In2Ta2NbS6 in P-62m / r2SCAN+rVV10 / calculated VBM–CBM gap: 0.00 eV
triclinic O10SnTi4 in P-1 / HSE06 hybrid DFT / calculated VBM–CBM gap: 3.46 eV
delafossite CuO2Sc in R-3m / HSE06 hybrid DFT / calculated VBM–CBM gap: 3.63 eV [experiment: optical gap 3.88 eV (3-layer polytype, powder, UV-vis absorption spectra)]
monoclinic Pt5S4 in P2_1/c / r2SCAN+rVV10 / calculated VBM–CBM gap: 0.00 eV
orthorhombic CdGeIn2N4 in Pmn2_1 / HSE06 hybrid DFT / calculated VBM–CBM gap: 1.39 eV
monoclinic BiGd7Ni8O16 in C2/m / HSE06 hybrid DFT / calculated VBM–CBM gap: 2.56 eV
Hf2ReN2 in I4/mmm / r2SCAN meta-GGA / calculated VBM–CBM gap: 0.00 eV
Ba15AgSn8Te24 in P1 / HSEsol / calculated VBM–CBM gap: 0.35 eV
tetragonal La2Se4Sr in I-42d / HSE06 hybrid DFT / calculated VBM–CBM gap: 2.66 eV
orthorhombic GaNOZn in Pmc2_1 / HSE06 hybrid DFT / calculated VBM–CBM gap: 1.78 eV
PdSi26C27 in F-43m / r2SCAN meta-GGA / calculated VBM–CBM gap: 0.00 eV
tetragonal CdGa2N4Si in I-42m / DD-r2SCANH with spin-orbit coupling / calculated VBM–CBM gap: 3.28 eV